FeGaMn in No. 194 by r²SCAN => maximum on-site magnetic moment 3.49 μ_B, saturation magnetic polarisation Js 1.75 T, magnitude of the spin polarization at the Fermi level 70 %, energetic preference for ferromagnetism over the lowest-lying alternative ordering 29 meV per magnetic atom
Fe24K12O41 in No. 10 by r²SCAN+U (remark: the magnetic order is undecided) => maximum on-site magnetic moment 4.02 μ_B, saturation magnetic polarisation Js 0.22 T, energetic preference for ferromagnetism over the lowest-lying alternative ordering -166 meV per magnetic atom
Cl6CrCs2Sn in No. 139 by r²SCAN+U => maximum on-site magnetic moment 3.48 μ_B, saturation magnetic polarisation Js 0.00 T, energetic preference for ferromagnetism over the lowest-lying alternative ordering -1 meV per magnetic atom
ClFV in No. 51 by r²SCAN+U => maximum on-site magnetic moment 2.28 μ_B, saturation magnetic polarisation Js 0.00 T, energetic preference for ferromagnetism over the lowest-lying alternative ordering -169.2 meV per magnetic atom
Ni2O3 in No. 167 by r²SCAN+U => maximum on-site magnetic moment 1.17 μ_B, saturation magnetic polarisation Js 0.51 T, magnitude of the spin polarization at the Fermi level 100 %, energetic preference for ferromagnetism over the lowest-lying alternative ordering 36 meV per magnetic atom
Ba2Ir2Na2O9 in No. 15 by r²SCAN => maximum on-site magnetic moment 0.96 μ_B, saturation magnetic polarisation Js 0.00 T, energetic preference for ferromagnetism over the lowest-lying alternative ordering -134 meV per magnetic atom
Ni2RbS2 in No. 139 by r²SCAN (remark: the magnetic order is undecided) => maximum on-site magnetic moment 1.14 μ_B, saturation magnetic polarisation Js 0.36 T, magnitude of the spin polarization at the Fermi level 48 %, energetic preference for ferromagnetism over the lowest-lying alternative ordering 1 meV per magnetic atom
Sr4N2Cl5 in Immm by r²SCAN+rVV10 => maximum on-site magnetic moment 0.18 μ_B, saturation magnetic polarisation Js 0.00 T, energetic preference for ferromagnetism over the lowest-lying alternative ordering -12 meV per magnetic atom
BeCrCl4 in P42/mcm by r²SCAN+U => maximum on-site magnetic moment 3.41 μ_B, saturation magnetic polarisation Js 0.00 T, energetic preference for ferromagnetism over the lowest-lying alternative ordering -1 meV per magnetic atom
FeKO2 in No. 46 by r²SCAN+U => maximum on-site magnetic moment 3.66 μ_B, saturation magnetic polarisation Js 0.00 T, energetic preference for ferromagnetism over the lowest-lying alternative ordering -331 meV per magnetic atom; vs lab value: FeKO2 (Pbca): ordered moment 3.91 μB (for Fe)
F6GaGd in No. 225 by r²SCAN => maximum on-site magnetic moment 6.84 μ_B, saturation magnetic polarisation Js 0.59 T, energetic preference for ferromagnetism over the lowest-lying alternative ordering 0.0 meV per magnetic atom
Fe4HfTa in No. 186 by r²SCAN => maximum on-site magnetic moment 2.56 μ_B, saturation magnetic polarisation Js 1.08 T, magnitude of the spin polarization at the Fermi level 10 %, energetic preference for ferromagnetism over the lowest-lying alternative ordering 92 meV per magnetic atom